Computed values

Calculations on the (11-20) surface of GaAlO3 (R3c) (7.3 Å film) with GGA-PBEsol yield a theoretical direct gap E_g,dir of 2.309 eV. In experiments on GaAlO3 (alloy, R-3c), the band gap is 6.45 eV (film, XPS energy-loss onset).
With HSE06@PBE, we obtain for the (010) surface of iridarsenite (IrAs2) (P21/c) (6.1 Å film) a theoretical direct gap E_g,dir of 1.101 eV.
Calculations on ordered CdS₀.₅Se₀.₅ (P3m1) with PBEsol+D3 yield a theoretical direct gap E_g,dir of 0.631 eV.
With PBE+D3, we obtain for ordered GaTe₀.₅Se₀.₅ (P6₃mc) a theoretical direct gap E_g,dir of 0.534 eV. Experiment gives GaTe0.5Se0.5 (alloy, monoclinic, C2/m) a band gap of 1.8 eV (nanostructure, photoluminescence).
Calculations on Si₃Ge₂Sn (Imm2) with GGA-PBEsol yield a theoretical direct gap E_g,dir of 0.222 eV.
Calculations on the (001) surface of rock-salt KCl (Fm-3m) (12.4 Å film) with PBE0@PBE yield a theoretical direct gap E_g,dir of 7.027 eV. In experiments on bulk KCl (Fm-3m), the band gap is 8.7 eV.
Calculations on the elpasolite-type Cs₂AgInF₆ (110) surface (film 9.6 angstroms in thickness) with GGA-PBEsol yield a theoretical direct gap E_g,dir of 2.131 eV.
Calculations on a (010) film of Ga₂Se₃ (~12 Å thick, outermost Se replaced by Te) with PBE0@PBE yield a theoretical direct gap E_g,dir of 2.742 eV.